{"formula": "ReWSe4", "sg": "P-6m2, no. 187", "xc": "LAK", "remark": "doubtful: it includes the strain energy of another functional's geometry", "formation energy from the elements [eV/atom]": -0.28}
{"formula": "chalcopyrite copper gallium diselenide", "case": "P = 4 GPa", "xc": "DFT-PBEsol", "volume per atom [Å³ per atom]": 20.5, "lab value": "CuGaSe2 (I-42d) at ambient pressure: volume 21.76 Å³/atom (293 K, diffraction)"}
{"formula": "rock-salt KBr", "sg": "Fm-3m", "xc": "DFT-r2SCAN", "cell parameter a [Å]": 6.608, "ρ [g/cm³]": 2.739, "mean nearest-neighbour (NN) spacing [Å]": 3.304, "d_min(Br–first shell) [Å]": 3.304, "maximum distance from Br to its first-shell neighbors [Å]": 3.304, "lab value": "a = 6.59 Å (rock salt, single crystal, X-ray diffraction), density 2.75 g/cm³ (cubic, specific gravity)"}
{"formula": "ordered In0.5Al1.5O3", "sg": "R3, no. 146", "case": "ε_biax = +0.75% in the (10-10) plane", "xc": "PET-MAD-S 1.6+D3(BJ) (machine-learned potential)", "elastic strain energy [meV/atom]": 1.363, "half-trace of the in-plane stress tensor (compression negative) [GPa]": 3.091}
{"formula": "Fe4ZnMnO8", "sg": "F-43m, no. 216", "xc": "PBE+U", "volume per atom [Å³ per atom]": 11.3}
{"formula": "Ge2VSbTe5", "sg": "P3m1, no. 156", "case": "under biaxial strain of +1.6% in the (0001) plane, other dimensions fixed", "xc": "DFT-r2SCAN", "electronic DOS in a window of about ±0.2 eV centered on the Fermi energy [states/eV per atom]": 0.400, "spin polarisation near the Fermi level [%]": 84.38, "largest local magnetic moment (spin contribution) [μB]": 2.331}
{"formula": "BiScO4", "sg": "I-4, no. 82", "xc": "SevenNet-l3i5+D3(BJ) (machine-learned potential)", "lowest zone-center optical phonon frequency (negative if imaginary) [cm-1]": 89.26}
{"formula": "ordered Sn0.5Si0.5O2", "sg": "Pmn21, no. 31", "case": "ε_biax = +0.75% in the (100) plane", "xc": "DFT-PBEsol", "static εr": 13.0}
{"formula": "ordered TiSe0.5Te1.5", "sg": "P3m1, no. 156", "xc": "DFT-HSE06", "theoretical E_gap [eV]": 0.00}
{"formula": "bismuth oxyselenide", "sg": "I4/mmm, no. 139", "xc": "SevenNet-0 (machine-learned potential)", "volume per atom [Å³ per atom]": 19.1, "lab value": "volume 18.49 Å³/atom (diffraction)"}
{"formula": "TiGeO4", "sg": "Pmmm", "case": "-2% uniaxial strain along [100]", "xc": "DFT-HSE06", "theoretical E_gap [eV]": 3.08}
{"formula": "Cr2AlNbSe6", "sg": "R3", "case": "+1.5% biaxial strain in the (0001) plane, other dimensions held", "xc": "DFT-PBE", "net magnetization [μ_B/atom]": 0.41}
{"formula": "AlGa5P6", "sg": "C222, no. 21", "case": "under biaxial strain of +2.4% in the (001) plane, other dimensions fixed", "xc": "DFT-r2SCAN", "effective mass of electrons [m₀]": 0.32}
{"formula": "aluminum phosphate", "sg": "P63mc, no. 186", "case": "ε_biax = +2.4% in the (0001) plane", "xc": "PET-OMAD-S (machine-learned potential)", "elastic strain energy [meV/atom]": 13.04, "half-trace of the in-plane stress tensor (compression negative) [GPa]": 4.896}
{"formula": "tantalum pentoxide", "sg": "P21/m, no. 11", "case": "in the V2O5 lattice", "xc": "CHGNet 0.3.0+D3(BJ) (machine-learned potential)", "remark": "doubtful: it relaxed to a cell whose proportions differ from the given one's by over 8%", "lowest zone-center optical phonon frequency (negative if imaginary) [cm-1]": 54.59}
{"formula": "W2NiCoO8", "sg": "C2/m, no. 12", "xc": "DFT-r2SCAN", "net magnetization [μ_B/atom]": 0.42}
{"formula": "Ti2CuMnO6", "sg": "R3, no. 146", "xc": "PET-OMat-S (machine-learned potential)", "remark": "without LO-TO splitting", "highest Γ-point phonon frequency [cm-1]": 729}
{"formula": "NiRu2Ge2Si", "sg": "P3m1, no. 156", "xc": "PET-OMAD-S (machine-learned potential)", "volume per atom [Å³ per atom]": 12.8}
{"formula": "Sn2GaCuO6", "sg": "R3, no. 146", "xc": "DFT-PBE", "cell parameter a [Å]": 5.391, "c [Å]": 14.14, "ρ [g/cm³]": 6.532, "mean nearest-neighbour (NN) spacing [Å]": 2.030}
{"formula": "ordered Ga0.75Al0.25As", "sg": "I-42m, no. 121", "case": "ε_biax = +0.5% in the (100) plane", "xc": "DFT-r2SCAN", "elastic strain energy [meV/atom]": 0.384, "half-trace of the in-plane stress tensor (compression negative) [GPa]": 0.598}
{"formula": "RuHfPb2O6", "sg": "I4/m, no. 87", "case": "ε_biax = +2.4% in the (110) plane", "xc": "HSE03", "net magnetization [μ_B/atom]": 0.20}
{"formula": "GeSiO4", "sg": "Cc", "xc": "DFT-r2SCAN", "effective mass of electrons [m₀]": 0.51}
{"formula": "BiTl", "sg": "Pm-3m, no. 221", "case": "P = 1 GPa", "xc": "DFT-r2SCAN", "electronic DOS in a window of about ±0.2 eV centered on the Fermi energy [states/eV per atom]": 0.547, "average band velocity magnitude at EF [10⁵ m/s]": 11.73}
{"formula": "B2AsSb", "sg": "P-4m2, no. 115", "case": "ε_biax = -1% in the (001) plane", "xc": "DFT-PBE", "lowest zone-center optical phonon frequency (negative if imaginary) [cm-1]": 155.6}
{"formula": "HfBrCl", "sg": "P4/nmm", "xc": "PET-OMat-S (machine-learned potential)", "formation energy from the elements [eV/atom]": -0.76}
{"formula": "Ta2SnMnO8", "sg": "C2/m, no. 12", "case": "ferromagnetic (010) sheets with alternating magnetization", "xc": "LDA+U", "remark": "doubtful: it includes the strain energy of another functional's geometry", "energy relative to the FM-initialized state [meV per Mn atom]": -3.85}
{"formula": "fluorite-type lutetium dihydride", "case": "ε_biax = +0.75% in the (110) plane", "xc": "DFT-r2SCAN", "electronic DOS in a window of about ±0.2 eV centered on the Fermi energy [states/eV per atom]": 0.182, "average band velocity magnitude at EF [10⁵ m/s]": 7.658, "elastic strain energy [meV/atom]": 0.799, "half-trace of the in-plane stress tensor (compression negative) [GPa]": 1.619}
{"formula": "InCuF4", "sg": "Cmmm, no. 65", "xc": "DFT-PBE", "volume per atom [Å³ per atom]": 14.7}
{"formula": "hexagonal-diamond germanium", "sg": "P63/mmc, no. 194", "case": "strained +1.2% in shear between [11-20] and [0001]", "xc": "PET-MAD-S 1.6 (machine-learned potential)", "lowest zone-center optical phonon frequency (negative if imaginary) [cm-1]": 60.95}
{"formula": "orthorhombic perovskite sodium antimonate", "case": "starting from the orthorhombic Pnma phase", "xc": "HSE03", "theoretical lowest direct bandgap [eV]": 2.725, "lab value": "NaSbO3 (ilmenite, R-3): band gap 3.6 eV"}
{"formula": "cubic perovskite potassium tantalate", "case": "ε_biax = -3.6% in the (001) plane", "xc": "DFT (LDA)", "effective mass of electrons [m₀]": 0.36, "lab value": "unstrained KTaO3 (perovskite, Pm-3m): electron mass 0.8 m_e (density-of-states, Seebeck coefficient)"}
{"formula": "Zn5HgTe6", "sg": "Cm, no. 8", "case": "ε_biax = -3% in the (100) plane", "xc": "HSE06@PBE", "theoretical lowest direct bandgap [eV]": 1.667}